{"compound": "cubic strontium titanium trioxide", "space_group": "Pm-3m, #221", "method": "vdW-DF-cx", "remark": "without LO-TO splitting", "highest zone-center phonon frequency [cm-1]": 541, "experiment": "highest zone-centre phonon 546.1 cm⁻¹ (cubic perovskite, single crystal, 300 K, FTIR reflectivity)"}
{"compound": "GaAlP2", "space_group": "P3m1, #156", "system": "+1.6% uniaxial strain along [0001]", "method": "r2SCAN", "remark": "without LO-TO splitting", "highest zone-center phonon frequency [cm-1]": 437}